Calculated properties

compound & space group & system & method & remark & result & observed \\
\hline
Rh & P63/mmc & - & DFT-PBEsol & - & density of states within about 0.2 eV of the Fermi level 1.451 states/eV per atom; mean Fermi velocity 4.211 10⁵ m/s; Drude plasma energy (mean over directions) 8.250 eV; Drude plasma energy (in the basal plane) 8.198 eV; Drude plasma energy (along c) 8.353 eV; resistivity times mean free path, ρλ (mean over directions) 3.970 10⁻¹⁶ Ω m² & Rh (Fm-3m): plasma energy 5.19 eV (from infrared Drude fit, optical), plasma energy 4.16 eV (from infrared Drude fit, optical), product of resistivity and mean free path 4.5 10⁻¹⁶ Ω m² (film, by Fuchs' model, Fuchs-Sondheimer fit of resistivity against thickness) \\
CsCdHgGaSe4 & C2, no. 5 & - & DFT-HSE06 & doubtful: it includes the strain energy of another functional's geometry & energy of mixing from CsHg2GaSe4 and CsCd2GaSe4 in the I222 structure 9.752 meV/atom & - \\
CsKScBiSe4 & P2/m, no. 10 & - & LMBJ & - & electron effective mass 0.47 m_e & - \\
Rh6Cu3SnSi2 & Immm, no. 71 & - & rVV10 & doubtful: it includes the strain energy of another functional's geometry & energy of mixing from Rh2CuSi and Rh2CuSn in the Fm-3m structure 9.119 meV/atom & - \\
Mo2STe3 & P-3m1 & - & r2SCAN+rVV10 & - & volume 23.6 Å³/atom & - \\
W5VN6 & P-6m2, no. 187 & - & PBEsol+DMFT & - & largest lasting moment of a d shell in the paramagnet 0.143 μB; largest instantaneous moment of a d shell 1.717 μB; mass enhancement of the quasiparticles 1.049 & - \\
NaBrF2 & P63/mmc & - & DFT-HSE06 & without LO-TO splitting & highest zone-center phonon 530 cm-1 & - \\
Ba2ScSbO6 & Fm-3m & - & DFT-r2SCAN & - & bulk modulus 155 GPa & - \\
NbInSn & Cmcm, no. 63 & - & DFT (LDA) & doubtful: it includes the strain energy of another functional's geometry & formation energy -0.04 eV/atom & - \\
Zr2NbN & P6_3/mmc, no. 194 & - & r2SCAN+D3(BJ)-ATM & - & volume 16.7 Å³/atom & - \\
I3BrCl4 & Pm, no. 6 & - & rVV10 & - & density 3.523 g/cm³; mean distance to the nearest neighbour 2.467 Å; lattice constant a 6.303 Å; lattice constant b 7.047 Å; lattice constant c 6.407 Å; β of the conventional cell 93.85 ° & - \\
NiAlGa & Amm2, no. 38 & on the lattice of NiZnGa & PET-OMat-S (machine-learned potential) & - & lowest optical phonon at the zone centre (negative if imaginary) 81.29 cm⁻¹ & - \\
NiAl & Imma, no. 74 & - & PET-MAD-S 1.6 (machine-learned potential) & - & volume 11.8 Å³/atom & NiAl (Pm-3m): volume 11.96 Å³/atom (diffraction) \\
SnGeSi4 & P3m1, no. 156 & - & DFT-r2SCAN & - & hole mass (harmonic mean over directions) 0.172 m_e & - \\
ZrIrAgIn & F-43m, no. 216 & - & TM & - & density of states within about 0.2 eV of the Fermi level 0.724 states/eV per atom; mean Fermi velocity 3.685 10⁵ m/s & - \\
Ga2Al5Sb7 & R3m, no. 160 & - & DD-RSH-CAM+SOC & - & theoretical smallest direct gap 1.087 eV & - \\
BaLaTi2O5 & P4/mmm, no. 123 & - & DFT-r2SCAN & - & resistivity from phonons at 300 K (in the basal plane) 39.12 μΩ cm; resistivity from phonons at 300 K (along c) 162.8 μΩ cm; electron-phonon coupling constant λ 0.508; electrons' mean free path at 300 K 4.694 nm & - \\
In2Al3Sb4As & R3m & - & DFT-r2SCAN & - & density 4.777 g/cm³; mean distance to the nearest neighbour 2.652 Å; lattice constant a 4.413 Å; lattice constant c 53.96 Å; mean distance from the Sb site to its 4 nearest neighbours 2.720 Å & - \\
Pb2CdSnTe4 & R3m, no. 160 & - & PET-OMat-S (machine-learned potential) & - & lowest optical phonon at the zone centre (negative if imaginary) 22.20 cm⁻¹ & - \\
V2Ir3Ga & P4/mmm, no. 123 & - & DFT-PBEsol & - & elastic constant C33 385.6 GPa; elastic constant C44 137.2 GPa; Poisson's ratio (Hill average) 0.301; longitudinal speed of sound in a polycrystal 5.420 km/s; transverse speed of sound in a polycrystal 2.890 km/s; elastic Debye temperature 403.1 K & - \\
Ca3AlO & Pm-3m, no. 221 & +0.5% uniaxial strain along [110] & DFT-PBEsol & doubtful: the k-mesh, or the interpolation on it, may be too coarse & volume 22.0 Å³/atom & - \\
LaAlO3 & Imma, no. 74 & - & vdW-DF3-opt1 & - & volume 10.9 Å³/atom & LaAlO3 (Pm-3m): volume 11.08 Å³/atom (diffraction) \\
Mg2Al2Se3Te2 & P-3m1, no. 164 & - & rev-vdW-DF2 & - & theoretical band gap 1.71 eV & - \\
BaB2GeO6 & R-3 & -1.5% uniaxial strain along [0001] & DFT-PBEsol & - & energy relative to the unstrained cell 0.635 meV/atom; uniaxial stress, positive in tension -1.150 GPa & - \\